At the hybrid DFT (HSE06) level, ordered Hf0.5Zr0.25Ti0.25O2 [Cm] shows a calculated band gap of 4.44 eV.

At the WC level, L12 Fe3Ga (-2.4% [001] uniaxial strain) shows a calculated band gap of 0.00 eV.

According to vdW-DF, a sheet of GeBi2Te4 has a calculated band gap of 1.16 eV.

At the DFT (r2SCAN) level, orthorhombic FeB4 (P = 2.5 GPa) shows a calculated band gap of 0.00 eV. Experimentally, FeB4 (Pnnm) at ambient pressure has a band gap of 0 eV (a metal, no gap).

According to DFT-PBEsol, BaSr2Ti3O9 [P-3m1] (-0.5% biaxial strain in the (0001) plane) has a calculated band gap of 1.80 eV.

At the DFT (LDA) level, a sheet of Sb6STe8 (+2.4% biaxial strain in its plane) shows a calculated band gap of 0.37 eV.

At the HSE06@PBE level, spinel Y2CdS4 [Fd-3m] (+1% biaxial strain in the (001) plane) shows a calculated band gap of 2.12 eV.

At the PBE0@PBE level, AgCl [I41/amd] shows a calculated band gap of 3.84 eV. Experimentally, AgCl (rock-salt, Fm-3m) has a band gap of 3.2 eV (300 K, indirect).